First-principles data

NaCdI3 (R-3, No. 148), biaxial ε_∥ = +1%, (0001) plane / PET-OMat-S (machine-learned potential) / atomic volume: 38.7 Å3/atom
Sr2YO3 (P-3m1, No. 164), ordered P-3m1 structure with 17% unlike-atom pairs / r²SCAN / atomic volume: 15.8 Å3/atom
La2Cd2Ge (Cmcm) / r²SCAN / atomic volume: 28.4 Å3/atom
Ni6Pd2Sn3Sb (Pmm2, No. 25), under uniaxial strain of +0.5% in the [001] direction / HSE06 / atomic volume: 16.0 Å3/atom
NdRu2CP (Cmcm, No. 63) / PBEsol / atomic volume: 14.7 Å3/atom
Au4Zn4Ge (I4/mmm, No. 139) / HSE06 / atomic volume: 16.4 Å3/atom
Rh2ZnPdBi8 (I4/mmm, No. 139) / PBEsol / atomic volume: 25.4 Å3/atom
Ca2Mg2SiGe (Pmn2_1, No. 31) / MACE-MPA-0 (machine-learned potential) / atomic volume: 23.1 Å3/atom
MgIrRuCoC (Pmmm, No. 47) / r²SCAN / atomic volume: 12.3 Å3/atom
NbP6O12 (R-3, No. 148), biaxial ε_∥ = +1.2%, (0001) plane / rev-vdW-DF2 / atomic volume: 14.8 Å3/atom
simple cubic elemental silicon, biaxial ε_∥ = +2.25%, (001) plane / optB88-vdW (remark: doubtful: the k-mesh, or the interpolation on it, may be too coarse) / atomic volume: 17.8 Å3/atom; vs measured: unstrained Si (Fd-3m): volume 20.02 Å³/atom (298 K, diffraction)
Ge2SnSiO8 (Pmmm, No. 47), under uniaxial strain of -2% in the [001] direction / r²SCAN / atomic volume: 9.5 Å3/atom
Sr5Pd (P4/mmm, No. 123) / r2SCAN+D3(BJ)-ATM / atomic volume: 43.4 Å3/atom
Zr2TiPd2Si3 (Cmc21) / MACE-MPA-0 (machine-learned potential) / atomic volume: 16.3 Å3/atom
Zr2InN MAX phase, under uniaxial strain of -1% in the [0001] direction / CHGNet 0.3.0 (machine-learned potential) / atomic volume: 17.9 Å3/atom
TiNbMn4 (F-43m, No. 216) / MACE-MPA-0 (machine-learned potential) / atomic volume: 13.0 Å3/atom
TiSn3S6Se2 (C2, No. 5), under 1 GPa / PBEsol / atomic volume: 22.5 Å3/atom
TiNb3Co7Cu (R3m), -1.5% uniaxial strain along [11-20] / PBEsol / atomic volume: 12.2 Å3/atom
Al3As2Se (P-3m1, No. 164) / r²SCAN / atomic volume: 18.7 Å3/atom
Y3Ga3Zn2N2 (R-3m) / PET-OMat-S (machine-learned potential) / atomic volume: 19.6 Å3/atom
scandium digermanide (ScGe2) (Cmcm, No. 63) / PBEsol / atomic volume: 17.8 Å3/atom
Ti3Rh6Fe2Co (C2/m, No. 12) / r²SCAN (remark: doubtful) / atomic volume: 13.8 Å3/atom
TiNb2Mn3 (P4/mmm, No. 123) / PET-OMat-S (machine-learned potential) / atomic volume: 14.1 Å3/atom
RhCo2Ru2Al5 (P4/mmm) / TM / atomic volume: 12.5 Å3/atom